Simulation summary

Crystal, Symmetry, Case, measured, Method, Remark, Highest zone-center phonon frequency [cm⁻¹]
VMoSi₄, "C2/m, no. 12", -, -, SevenNet-0 (machine-learned potential), without LO-TO splitting, 353
CeMg, Pm-3m, +1.6% uniaxial strain along [001], -, PET-OMat-S (machine-learned potential), without LO-TO splitting, 216
NaBr₂F, "P4/mmm, no. 123", -, -, PBEsol, without LO-TO splitting, 286
tetragonal perovskite BaTiO₃, -, under biaxial strain of +1.6% in the (100) plane, "unstrained BaTiO3 (P4mm): highest zone-centre phonon 515 cm⁻¹ (single crystal, Raman)", PET-OMAD-S (machine-learned potential), without LO-TO splitting, 546